| crystal | symmetry | system | theory | remark | result | experimental value |
|---|---|---|---|---|---|---|
| Ag2GeS3 | Cmc21 | -2.4% uniaxial strain along [010] | DFT-PBEsol | - | volume 21.5 Å³ per atom | unstrained Ag2GeS3 (Cmc21): volume = 22.06 Å³/atom (diffraction) |
| AlPdMg2 | P4/mmm | -2.4% uniaxial strain along [100] | DFT (LDA) | - | volume 16.3 Å³ per atom | - |
| Cs2O | - | 2D sheet | optB88-vdW | - | ionization potential 1.49 eV | - |
| AuPbBi | P3m1 | +1% biaxial strain in the (0001) plane | DFT-HSE06 | - | theoretical band gap 0.00 eV | - |
| C22H12O4 | P-1 | - | HSE06+D3(BJ) | - | theoretical smallest direct gap 2.862 eV | - |
| Ag2Sb2MnSe6 | C2/c | - | DFT-HSE06 | doubtful: it includes the strain energy of another functional's geometry | energy relative to the C2/m order 15.03 meV/atom | - |
| Pt6Ni5Si | Cmmm | - | HISS | doubtful: the run may have ended in a false, metastable or unconverged electronic or spin state | density of states within about 0.4 eV of the Fermi level 0.317 states/eV per atom; spin polarisation near the Fermi level -30.97 %; largest spin moment on one atom 1.343 μB | - |
| Au2GaAl2 | Cmc21 | - | DFT-PBEsol | without LO-TO splitting | top optical phonon 299 cm⁻¹ | - |
| Sr4Sn3Si | Pmm2 | +1.5% uniaxial strain along [001] | DFT-PBEsol | - | theoretical band gap 0.00 eV | - |
| PtAgKF6 | P312 | +2% biaxial strain in the (0001) plane | DFT-r2SCAN | - | volume 17.4 Å³ per atom | - |
| Rb2N2F | C2/m | +1.2% shear strain between [001] and [010] | DFT-r2SCAN | - | density of states within about 0.2 eV of the Fermi level 0.484 states/eV per atom; energy relative to the unstrained cell 0.131 meV/atom; shear stress 0.157 GPa | - |
| TiPt6Ge6 | P6/mmm | - | DFT-r2SCAN | - | energy of formation -0.18 eV per atom | - |